DFT results

Within PET-OMat-S (machine-learned potential), InN2Zr (P4/mmm) is found to have a C44 of 38.84 GPa, a Voigt-Reuss-Hill Poisson ratio ν_VRH of 0.339, a longitudinal sound velocity vl (polycrystalline) of 5.944 km/s, a transverse elastic wave velocity in the polycrystal of 2.937 km/s and a ΘD (elastic) of 418.7 K.
In5N4Sb (R3m) was studied in MS1, where its theoretical energy gap equals 0.00 eV.
ScB3N4 (P-43m) (P-42m order) was studied in DFT (PBEsol) (remark: doubtful: a label or description may not fit the structure that was computed), where its theoretical energy gap equals 2.78 eV.
Ag2HgSeSiTe3 (Cm) was studied in r2SCAN meta-GGA, where its E_form equals -0.18 eV atom⁻¹.
Sn7S5Se2 (C2/m) (on the lattice of Cd7S5Se2) was studied in DFT (PBEsol), where its average nearest-neighbor distance equals 2.715 Å and its average distance from the Sn site to its 6 nearest neighbors equals 2.735 Å.
NbS5Ta (P4/nmm) was studied in MACE-MPA-0 (machine-learned potential) (remark: doubtful: it relaxed to a cell whose proportions differ from the given one's by over 8%), where its B0 equals 36 GPa.
Within DFT (PBEsol), CuSiY (P63/mmc) is found to have a B0 of 104 GPa.
CdSSbTl (R3m) was studied in MACE-MPA-0 (machine-learned potential), where its B0 equals 39 GPa.
CuGaO6Ti2 (R3) (ε_biax = -3.6% in the (10-10) plane, all other strains zero) was studied in mBJ (remark: doubtful), where its CBM effective mass equals 4.04 m_0.
Ni5AuIn2 (I4/mmm) was studied in PBEsol+SOC, where its magnetization M equals 0.06 μB per atom.
Within PET-MAD-S 1.6 (machine-learned potential), Cu7S5SeTe (R3m) (P = 3 GPa) is found to have an average volume per atom of 18.0 Å³ per atom.
Within HSEsol, AsHfSc (P4/nmm) is found to have a near-Fermi-level density of states (DOS, window half-width ≈ 0.2 eV) of 0.568 states/eV per atom.
BrIrTe (R3m) was studied in r2SCAN+rVV10, where its E_form equals -0.42 eV atom⁻¹.
Within MACE-MPA-0+D3(BJ) (machine-learned potential), SrPdH6 (R-3m) is found to have an E_form of -0.34 eV atom⁻¹.
ordered SnS1.2Te0.8 (P3m1) was studied in PET-OMat-S (machine-learned potential) (remark: doubtful: it includes the strain energy of another functional's geometry), where its E_form equals -0.18 eV atom⁻¹.
SrYKSe3 (Cmcm) was studied in r2SCAN meta-GGA, where its CBM effective mass equals 0.63 m_0.
Within DFT (PBEsol), Pu2Co (P-62m) is found to have a magnetization M of 3.46 μB per atom.
Al2BaIn2O7 (P63/m) (P = 4.5 GPa) was studied in r2SCAN+rVV10, where its CBM effective mass equals 0.38 m_0.
Within mBEEF, AuIn3Nd (I4mm) is found to have a magnetization M of 0.74 μB per atom.
Within SevenNet-0 (machine-learned potential), Mg3PtAg2 (P4/mmm) is found to have a B0 of 74 GPa.
CN4Si2 (Aea2) (uniaxial strain ε = -1% along [010]) was studied in HSE06 hybrid DFT, where its distance from nitrogen to the furthest atom in its first coordination sphere equals 1.727 Å and its mean strain normal to the load axis equals 0.471 %.
Within r2SCAN meta-GGA, CSr3 (Cmme) is found to have a D_calc of 3.083 g/cm3, an average nearest-neighbor distance of 2.932 Å, an a of 6.846 Å, a length of lattice vector b of 21.81 Å, a cell length c of 3.966 Å and an avg. 1NN shell distance (Sr site) of 3.707 Å.
Within SCAN, AuCu8Pd5 (Amm2) is found to have a near-Fermi-level density of states (DOS, window half-width ≈ 0.4 eV) of 0.399 states/eV per atom.
RuNi2Cu3 (Pm) (-1% biaxial strain in the (010) plane) was studied in MACE-MPA-0 (machine-learned potential), where its average volume per atom equals 11.9 Å³ per atom.
Experiment gives MnSe0.5Te0.5 (alloy, P63mc) a band gap of 2.7 eV (film, UV-visible optical transmission). ordered MnSe0.5Te0.5 (P3m1) (lattice fixed to that of Cd2SeTe) was studied in DFT (PBEsol) (remark: doubtful: the gap is so narrow that the bands may be crossed or inverted), where its theoretical energy gap equals 0.06 eV.
Br2CuFeI2 (P1) was studied in r2SCAN meta-GGA, where its magnetization M equals 0.00 μB per atom.
Within M06-2X, C40 tungsten disilicide (uniaxial strain ε = +1% along [0001]) is found to have a theoretical Eg (direct) of 3.300 eV and a median ħω of optical transitions of 6.594 eV.
Hf3S5Te (P31m) was studied in rev-vdW-DF2, where its E_form equals -1.56 eV atom⁻¹.
Al2INaS3 (Cm) was studied in r2SCAN meta-GGA, where its average volume per atom equals 26.6 Å³ per atom.
Ag3BaGa4PdSr (I212121) was studied in DFT (PBEsol), where its near-Fermi-level density of states (DOS, window half-width ≈ 0.4 eV) equals 0.544 states/eV per atom.
MnRh2Zr (P4/mmm) was studied in DFT (PBEsol), where its a equals 4.146 Å, its cell length c equals 3.530 Å, its D_calc equals 9.633 g/cm3 and its average nearest-neighbor distance equals 2.722 Å.
Ti2ZnZr2 (Cmmm) was studied in SOGGA, where its near-Fermi-level density of states (DOS, window half-width ≈ 0.2 eV) equals 1.145 states/eV per atom.